| Crystal | Symmetry | System | observed | Theory | Remark | Formation energy per atom [eV atom⁻¹] |
|---|---|---|---|---|---|---|
| IrGe | P6$_{3}$/mmc | - | IrGe (Pnma): formation enthalpy = -66.2 kJ/mol (by direct synthesis calorimetry) | RPA@r2SCAN | - | -0.24 |
| cubic perovskite yttrium monoaluminate | - | - | YAlO3 (perovskite, Pnma): formation enthalpy = -1813.4 kJ/mol (298 K) | HSE06 | - | -3.40 |
| Ag$_{2}$Mg$_{3}$Sr | P6/mmm | - | - | WC | doubtful: it includes the strain energy of another functional's geometry | -0.21 |
| Cu$_{2}$HgSbSe$_{2}$S$_{2}$ | Fmm2 | 1 + 1 superlattice | - | MS2 | doubtful: it includes the strain energy of another functional's geometry | -0.09 |
| Ti2Au | I4/mmm | - | - | HSE06 | - | -0.36 |
| ordered GeAs$_{0.5}$P$_{0.5}$ | Amm2 | 1 + 1 superlattice | - | RPA@r2SCAN | - | 0.12 |
| Ni$_{2}$AsSe$_{2}$ | - | atomically thin sheet | - | rev-vdW-DF2 | - | -0.23 |
| silver indium diselenide | Pmn2$_{1}$ | - | AgInSe2 (I-42d): formation enthalpy = -241.8 kJ/mol | LAK | doubtful: it includes the strain energy of another functional's geometry | -0.53 |
| TiTaCN | C2/m | - | - | PET-OMAD-S (machine-learned potential) | - | -1.26 |
| Nb$_{2}$MgC | R$\bar{3}$m | - | - | r2SCAN+SOC | - | -0.35 |
| Cu$_{2}$RbKC$_{4}$ | P4/mmm | 1 + 1 superlattice | - | PBEsol+D3 | - | 0.43 |
| Zn$_{2}$CuLaSi | Imm2 | - | - | PET-OMat-S (machine-learned potential) | - | -0.44 |
| RhNiY$_{2}$ | Pmma | 1 + 1 superlattice | - | r2SCAN | - | -0.54 |
| AlGa$_{2}$BP$_{3}$Sb | P3m1 | 2 + 2 superlattice | - | MACE-MPA-0 (machine-learned potential) | - | -0.10 |
| PtNiNb | Pmmn | 2 + 2 superlattice | - | BLYP | - | -0.50 |
| Cd$_{2}$Pb$_{4}$Se$_{3}$S$_{3}$ | Pmmm | 1 + 1 superlattice | - | LDA | doubtful: it includes the strain energy of another functional's geometry | -0.58 |
| MnFe3Co3Pt | Pmm2 | 1 + 1 superlattice | - | PBEsol | - | 0.04 |
| SnCo$_{2}$Mn$_{4}$Si | P$\bar{4}$m2 | 1 + 1 superlattice | - | MACE-MPA-0 (machine-learned potential) | - | -0.15 |
| CdSiAsP | P$\bar{4}$ | 2 + 2 superlattice | - | PBEsol | - | -0.14 |
| Sn$_{2}$Au$_{2}$La | P4/nmm | - | - | PBEsol | - | -0.68 |
| Cr2CN | C2/m | 2 + 2 superlattice | - | RPA@r2SCAN | - | -0.28 |
| CsCl-type YMg | - | - | formation enthalpy = -25.3 kJ/mol (by calorimetry) | PBEsol | - | -0.10 |
| NbSnAs | P4/nmm | - | - | r2SCAN | - | -0.15 |
| HgAuCsTeSe | Aem2 | 1 + 1 superlattice | - | PBEsol | - | -0.47 |